| crystal | symmetry | system | method | remark | result | observed |
|---|---|---|---|---|---|---|
| MnCs2Cl4 | C2/m | - | SOGGA | - | calculated widest gap near the Fermi level 2.405 eV; calculated gap between filled and empty levels 2.405 eV | - |
| stannite CdAg2GeSe4 | - | Au_Ag center, 1/10 substitution | r²SCANh | - | calculated widest gap near the Fermi level 0.803 eV; calculated gap between filled and empty levels 0.803 eV | - |
| ZrSnCl6 | R-3 | Al_Sn center, 1/4 substitution | HISS | - | calculated widest gap near the Fermi level 3.491 eV; net spin moment of the cell 1 μB; largest spin moment on one atom 0.184 μB | - |
| α-GaCuO2 | - | - | RS-DDH | - | calculated widest gap near the Fermi level 2.480 eV; calculated gap between filled and empty levels 2.480 eV | band gap = 2.55 eV (powder, optical absorption) |
| SnMg2GeN4 | Pmn2_1 | Au_Mg center, 1/8 substitution | HSE06 | doubtful | calculated widest gap near the Fermi level 1.123 eV | - |
| alpha-Cs3Sb2Cl9 | P-3m1 | Ge substituting for Sb, 1 in 4 | PBEsol | doubtful: the moment doesn't fit the electron count, so bands are partly filled on this k-mesh | calculated widest gap near the Fermi level 1.651 eV; calculated gap between filled and empty levels 0.000 eV | undoped Cs3Sb2Cl9 (P-3m1): optical gap = 3.09 eV (powder) |
| orthorhombic YLaO3 | - | Ce_La center, 1/8 substitution | r²SCAN | - | calculated widest gap near the Fermi level 3.325 eV; calculated gap between filled and empty levels 1.038 eV | - |
| β-Si3N4 | - | Pt_Si center, 1/18 substitution | HSE06 | - | calculated widest gap near the Fermi level 2.031 eV; calculated gap between filled and empty levels 1.622 eV | undoped Si3N4 (amorphous): band gap = 5.0 eV (298 K) |
| GaIn7Se4S4 | P1 | Sb_Se center (site 1 of 4), 1/8 substitution | r²SCAN+D3(BJ) | doubtful | calculated widest gap near the Fermi level 0.706 eV | - |
| Sn2TiO4 | P42/mbc | Na substituting for Sn, 1 in 8 | r²SCAN | - | calculated widest gap near the Fermi level 1.023 eV; calculated gap between filled and empty levels 0.000 eV | undoped Sn2TiO4 (P42/mbc): band gap = 1.5 eV (powder, surface photovoltage spectroscopy) |
| FeNaFr2Cl6 | Fm-3m | - | r²SCAN+rVV10 | - | calculated widest gap near the Fermi level 1.671 eV; calculated gap between filled and empty levels 1.671 eV | - |
| AlGaInP3 | P2_1 | neutral Vac_P center (next to 1 Al, 2 Ga and 1 In), simulation box of 24 atoms | HSE06 | doubtful: a hybrid seldom loses a moment, so this one has probably kept a false state from its start | calculated widest gap near the Fermi level 1.235 eV; calculated gap between filled and empty levels 0.000 eV; net spin moment of the cell 0.000 μB; largest spin moment on one atom 0.000 μB | - |
| stannite SnCdCu2Te4 | - | - | SCAN0 | doubtful | calculated widest gap near the Fermi level 1.299 eV | - |
| SrH2PbO2Br2 | Cm | - | PBEsol+D3 | - | calculated widest gap near the Fermi level 3.145 eV; calculated gap between filled and empty levels 3.145 eV | - |
| Zn2Cd3MgO6 | R3 | Hg_Cd center, 1/12 substitution | HSE06 | - | calculated widest gap near the Fermi level 1.677 eV; calculated gap between filled and empty levels 1.677 eV | - |
| NbBiBa2O6 | I4/m | - | PBEsol | - | calculated widest gap near the Fermi level 2.187 eV; calculated gap between filled and empty levels 2.187 eV | NbBiBa2O6 (double perovskite, R-3): band gap = 2.8 eV (film, 300 K, UV-vis-NIR absorption) |
| ZrO2 | P4_2/nmc | - | OFR2 | - | calculated widest gap near the Fermi level 4.121 eV; calculated gap between filled and empty levels 4.121 eV | band gap = 5.8 eV (tetragonal) |
| orpiment (As2S3) | - | Te_S center (site 1 of 3), 1/24 substitution | rSCAN | - | calculated widest gap near the Fermi level 1.992 eV; calculated gap between filled and empty levels 1.992 eV | undoped As2S3 (monoclinic alpha (orpiment), P21/c): band gap = 2.7 eV (optical absorption) |
| Cd4SSe3 | Pm | neutral Cd_i center, simulation box of 32 atoms | HSE06 | - | calculated widest gap near the Fermi level 0.732 eV; calculated gap between filled and empty levels 0.105 eV; net spin moment of the cell 0.000 μB; largest spin moment on one atom 0.000 μB | - |
| scheelite-type MoSrO4 | I4_1/a | - | TASK | - | calculated widest gap near the Fermi level 4.582 eV; calculated gap between filled and empty levels 4.582 eV | - |
| Zn2CdSe3 | I-4m2 | - | HSE06 | - | calculated widest gap near the Fermi level 1.966 eV; calculated gap between filled and empty levels 1.966 eV | - |
| CaGeO3 | C2/c | neutral Vac_Ca center (site 2 of 2), simulation box of 40 atoms | PBEsol | - | calculated widest gap near the Fermi level 3.294 eV; calculated gap between filled and empty levels 0.016 eV | - |
| Al6InN7 | Imm2 | Mg_Al center (site 2 of 3), doped with 8.33% magnesium | HSE06 | doubtful: the moment doesn't fit the electron count, so bands are partly filled on this k-mesh | calculated widest gap near the Fermi level 2.647 eV; calculated gap between filled and empty levels 0.000 eV; net spin moment of the cell 0.500 μB; largest spin moment on one atom 0.186 μB | - |
| Al3GaAs2Sb2 | P-4m2 | - | r²SCAN | - | calculated widest gap near the Fermi level 1.226 eV; calculated gap between filled and empty levels 1.226 eV | - |